Computed values

LDA predicts that CuSe [P63mc] has a mean atomic volume of 19.4 Å^3/atom. In the lab, CuSe (P63/mmc) shows a volume of 19.31 Å³/atom (diffraction).